Computed values

| crystal | symmetry | theory | result | measured |
|---|---|---|---|---|
| Ba<sub>3</sub>Hf<sub>2</sub>O<sub>7</sub> | I4/mmm, tetragonal | r²SCAN+rVV10 | magnetization M 0.00 Bohr magnetons per atom | - |
| GdGa<sub>2</sub> | P6/mmm, hexagonal | DFT (r2SCAN) | cell volume per atom 21.3 Å³ per atom | volume = 21.30 Å³/atom (diffraction) |
| ScTi<sub>4</sub>N<sub>5</sub> | I4/m, tetragonal | DFT (r2SCAN) | formation energy -1.98 eV per atom | - |
| (11-20)-oriented InGe<sub>2</sub>SbTe<sub>5</sub> surface | P3m1, trigonal | r²SCAN+rVV10 | specific surface energy 0.46 J m-2 | - |
| YAgGa | C2/m, monoclinic | DFT (r2SCAN) | magnetization M 0.00 Bohr magnetons per atom | - |
| (101)-oriented ScOsB<sub>2</sub> surface | Pnma, orthorhombic | DFT (r2SCAN) | work function 3.06 eV | - |
| Hf(CN2)2 | Pbcn | the study of doping limits (r²SCAN+rVV10, against HSE06's band edges) | n-type doping limit below the conduction band minimum 0.51 eV; VBM-referenced Fermi energy at the hole-doping limit 1.18 eV | - |
| RuIn<sub>3</sub> | P4<sub>2</sub>/mnm, tetragonal | r²SCAN+rVV10 | magnetization M 0.00 Bohr magnetons per atom | - |
| (111)-oriented fcc Th surface | - | r²SCAN+D4 | specific surface energy 1.25 J m-2 | - |
| NbMnP | Pnma, orthorhombic | DFT (r2SCAN) | K<sub>0</sub> 183 GPa | - |
| Ca<sub>3</sub>Ga<sub>2</sub>S<sub>6</sub> | R-3m, rhombohedral | a fit to the RPA's screening (on r²SCAN's bands) | screening wavenumber 1.26 Å⁻¹ | - |
| InVO<sub>4</sub> | I4<sub>1</sub>/amd, tetragonal | hybrid DFT (HSE06) | calculated minimum direct band gap 4.16 eV | - |